When Mo substituting for In (site 2 of 2) in ε-InSe [P-6m2] (1 in 16) is calculated with DFT-PBEsol (remark: doubtful: it includes the strain energy of another functional's geometry), the substitution energy E_sub is 3.15 eV.

When C2 Ni3 Pd3 [C2, No. 5] is calculated with DFT-r2SCAN, the formation energy per atom is 0.14 eV atom⁻¹.

We ran r2SCAN0 on a phosphorus-on-sulfur substitution (P_{S}) in Hg3 S1 Se1 Te1 [Imm2, No. 44] (1 in 5) and found that its theoretical energy gap between occupied and unoccupied states is 0.000 eV.

We ran MS1 on Si substituting for Ge (4-fold site) in Ca2Pd4SnGe3 [P-4m2] (1 in 12) (remark: doubtful: it includes the strain energy of another functional's geometry) and found that its substitution energy E_sub is 0.35 eV.

When a carbon-on-selenium substitution (C_{Se}) (site 1 of 3) in Hf1 Se3 [P21/m, No. 11] (1 in 24) is calculated with HSE06+D3(BJ), the theoretical largest spacing between adjacent energy levels near the Fermi level is 0.770 eV and the theoretical energy gap between occupied and unoccupied states is 0.770 eV. Experiment gives undoped Hf1 Se3 (P21/m) a band gap of 1.02 eV.

When Cu1 Ga2 P1 S1 Se1 [C2221, No. 20] is calculated with DFT-r2SCAN, the isotropic aggregate VS is 2.944 km/s and the Debye temperature ΘD from the average sound velocity is 358.8 K.

We ran PET-OMat-S (machine-learned potential) on a selenium-on-antimony substitution (Se_{Sb}) in Bi1 Cu2 K4 Sb1 [Amm2, No. 38] (1 in 4) and found that its substitution energy E_sub is -0.78 eV.

When a neutral zirconium-site vacancy (V_{Zr}) (site 3 of 3) in N6 Y1 Zr5 [C2/m, No. 12] (36-atom cell, from the pure elements) is calculated with DFT-HSE06 (remark: doubtful: it includes the strain energy of another functional's geometry), the energy of formation is 3.11 eV.

When LaIrPdAs2 [P4/nmm] is calculated with HISS, the density of electronic states g(E) within roughly 0.4 eV on either side of the Fermi level is 0.303 states/eV per atom.

We ran DFT-HSE06 on Pd4 Se1 [P-421c, No. 114] and found that its theoretical Eg is 0.00 eV. When Pd4 Se1 (P-421c) is measured, the band gap is 0 eV (a metal, no gap).

When a chromium-on-germanium substitution (Cr_{Ge}) in orthorhombic CaGeO3 perovskite (1 in 8) is calculated with DFT-HSE06, the theoretical largest spacing between adjacent energy levels near the Fermi level is 2.568 eV, the theoretical energy gap between occupied and unoccupied states is 2.568 eV, the total spin magnetic moment of the cell is 2 Bohr magnetons and the maximum site-projected spin moment is 1.772 Bohr magnetons.

When Cu2ZnGeTe4 [I-42m] is calculated with HISS, the theoretical energy gap between occupied and unoccupied states is 0.822 eV.

We ran MS-PBEl on a film, in (001) orientation, of Au2 Ca4 Sr1 (about 8 Å thick (on the ordered crystal's own axes)) and found that its theoretical Eg is 0.00 eV.

When a neutral Si vacancy (site 11 of 11) in GeSi11C2 [Cm] (28-atom cell) is calculated with DFT (LDA), the density of electronic states g(E) within roughly 0.4 eV on either side of the Fermi level is 0.154 states/eV per atom.

When a neutral arsenic-on-aluminum antisite (As_{Al}) (next to 4 P) in ordered Ga0.25Al0.75P0.75As0.25 [Amm2, No. 38] (32-atom cell) is calculated with RS-DDH, the theoretical largest spacing between adjacent energy levels near the Fermi level is 0.743 eV and the theoretical energy gap between occupied and unoccupied states is 0.743 eV.

We ran r2SCAN+SOC on Cd substituting for Al (12-fold site) in YRhAl5 [P4/mmm] (5% Cd) and found that its density of electronic states g(E) within roughly 0.4 eV on either side of the Fermi level is 0.250 states/eV per atom.

When a chlorine-on-tellurium substitution (Cl_{Te}) (site 3 of 3) in ordered HgS0.2Se0.2Te0.6 [Cm, No. 8] (1 in 9) is calculated with DFT-r2SCAN (remark: doubtful: the moment doesn't fit the electron count, so bands are partly filled on this k-mesh), the total spin magnetic moment of the cell is 0.556 Bohr magnetons and the maximum site-projected spin moment is 0.049 Bohr magnetons.

When a lanthanum-on-scandium substitution (La_{Sc}) (14-fold site) in As1 C1 Sc3 [Cmcm, No. 63] (16.7% La) is calculated with DFT-r2SCAN, the lattice parameter along the a axis is 3.563 Å, the lattice constant b is 11.43 Å, the lattice constant c is 9.243 Å, the average distance from the dopant site to its 2 nearest neighbors is 2.595 Å and the relative change in volume per atom is 8.606 %.

When a neutral platinum-site vacancy (V_{Pt}) (next to 4 Ni, 6 Pt and 2 Si) in Ni2 Pt5 Si1 [Pbam, No. 55] (32-atom cell) is calculated with DFT-r2SCAN, the average outward breathing displacement of the defect's nearest neighbours is -0.048 Å and the largest displacement of a host atom is 0.087 Å.

We ran DFT-PBEsol on a cadmium-on-vanadium substitution (Cd_{V}) in L12 VPd3 (1 in 8) and found that its density of electronic states g(E) within roughly 0.4 eV on either side of the Fermi level is 0.923 states/eV per atom, its near-EF spin polarization is 59.71 % and its maximum site-projected spin moment is 1.359 Bohr magnetons.

When the (100) surface of Ru6Pt [C2/m] (4.4 Å film) is calculated with DFT-PBEsol, the density of electronic states g(E) within roughly 0.2 eV on either side of the Fermi level is 1.576 states/eV per atom.

We ran DFT-r2SCAN on C3 Ge3 Si8 Sn2 [Pm, No. 6] and found that its atomic volume is 17.9 Å3/atom.

When a neutral tellurium-site vacancy (V_{Te}) (next to 1 Cd, 2 Hg and 1 Zn) in ordered Cd0.125Hg0.375Zn0.5Te [Pmm2, No. 25] (32-atom cell, from the pure elements) is calculated with PET-OMAD-S (machine-learned potential), the energy of formation is 1.76 eV.

When ordered Mg2.5Zn0.5Ga2 [P4/mmm, No. 123] is calculated with DFT-r2SCAN, the density of electronic states g(E) within roughly 0.2 eV on either side of the Fermi level is 0.311 states/eV per atom.

We ran DFT-r2SCAN on Pb8 Pd7 [P2/m, No. 10] and found that its theoretical Eg is 0.00 eV.

When an yttrium-on-hafnium substitution (Y_{Hf}) (13-fold site) in Au1 Hf4 Rh1 [P4/mmm, No. 123] (1 in 16) is calculated with DFT-r2SCAN, the substitution energy E_sub is 0.88 eV.

We ran DFT (LDA) on a germanium-on-gallium substitution (Ge_{Ga}) (next to 2 N) in As2 Ga3 N1 [C2221, No. 20] (1 in 12) (remark: doubtful: it includes the strain energy of another functional's geometry) and found that its substitution energy E_sub is 1.37 eV.

When the (001) face of As1 Ba1 Cu1 [P213, No. 198] (16.5 Å film) is calculated with DFT-HSE06, the E_vac − E_CBM is 1.85 eV.

We ran DFT-HSE06 on Ga1 Ni1 Pt1 Rh1 [F-43m, No. 216] and found that its theoretical Eg is 0.00 eV.

When the (110) surface of NbPtSi [Pnma] (9.8 Å film) is calculated with DFT-PBEsol, the work function Φ is 4.48 eV.

When Na1 P1 Se3 [C2/m, No. 12] is calculated with DFT-PBEsol, the lowest zone-center optical phonon frequency (negative if imaginary) is 34.04 cm^-1, the orientationally averaged electronic relative permittivity εr,∞ is 8.834 and the n_avg (long-wavelength limit, mean over directions) is 2.972.

When a neutral scandium-on-manganese antisite (Sc_{Mn}) in Mn1 Rh6 Sc1 [Pmmm, No. 47] (32-atom cell, from the pure elements) is calculated with r2SCAN+rVV10 (remark: doubtful: it includes the strain energy of another functional's geometry), the energy of formation is -1.84 eV.